Simulation summary

Measurements on unstrained LiCl (Fm-3m) find a volume of 17.00 Å³/atom (diffraction). With GGA-PBE, we obtain for rock salt LiCl in #225 (-1.6% uniaxial deformation along [001]) a volume of 16.9 Å^3/atom.
With PBE+U, we obtain for MnRb2O3 in #64 a volume of 20.2 Å^3/atom.